First-principles data

compound	symmetry	experimental value	method	mean atomic volume [Å³ per atom]
Pb7O4(BO3)Br3	C2/c	volume = 21.17 Å³/atom (293 K, diffraction)	DFT (r2SCAN)	21.9